DFT results

Task: estimate the GGA-PBE result for a Ga dopant on a Li site (GaLi) in tetragonal NiCu2Li (No. 123) (1 of 8 replaced) (remark: doubtful: it includes the strain energy of another functional's geometry).
Answer: substitution energy -0.9 eV

Task: estimate the GGA-PBE result for tetragonal Co3NiSi8 (No. 139).
Answer: DOS within ~0.4 eV of E_F 0.269 states/eV per atom

Q: What does DFT-LDA give for a neutral native Si interstitial (Si_i) in triclinic SnGe4Si7 (No. 1) (24-atom host supercell, chemical potentials taken from the elemental phases) (remark: doubtful: it includes the strain energy of another functional's geometry)?
A: The formation energy E_f is 3.2 eV.

Task: estimate the GGA-PBE result for the (010) surface of WMoGe2Si2 (Amm2) (7.0 Å film).
Answer: E_vac − E_F 4.3 eV

Task: estimate the GGA-PBEsol result for a neutral missing Co atom (VCo) (site 2 of 2) in hexagonal TaNbCo6 (No. 187) (24-atom supercell).
Answer: DOS within ~0.4 eV of E_F 1.173 states/eV per atom

Q: What does RPBE give for tetragonal Sc3InAlN5 (No. 107)?
A: The theoretical band gap is 0.3 eV.

Task: estimate the PBE+D3(BJ) result for a Si dopant on a N site (SiN) in cubic aluminum nitride (No. 216) (1 of 16 replaced).
Answer: total spin magnetic moment of the cell 1 μ_B and maximum atom-resolved spin moment 0.487 μ_B

Q: What does r2SCAN meta-GGA give for the (100) face of orthorhombic ruthenium diboride (5.7 Å thick)?
A: The E_vac − E_F is 5.1 eV.

Task: estimate the GGA-PBEsol result for the (11-20) surface of Ag2Cu2Al (R3m) (7.0 Å film).
Answer: theoretical band gap 0.0 eV

Task: estimate the rev-vdW-DF2 result for a neutral missing Se atom (VSe) (site 1 of 2) in trigonal Mo2SSeTe2 (No. 156) (36-atom supercell).
Answer: theoretical HOMO-LUMO energy gap ΔE_HL 0.000 eV

Q: What does SevenNet-l3i5 (machine-learned potential) give for tetragonal BaScO2F (No. 123)?
A: The stiffness matrix element C44 is 57.59 GPa, the VRH Poisson's ratio is 0.246, the isotropic aggregate V_P is 6.305 km/s, the S-wave velocity of the polycrystalline material is 3.658 km/s and the Debye temperature from elastic constants is 491.5 K.

Q: What does GGA-PBE give for δ-tungsten mononitride (No. 187)?
A: The mean atomic volume is 10 Å3/atom.
In experiments on it, the volume is 10.23 Å³/atom (diffraction).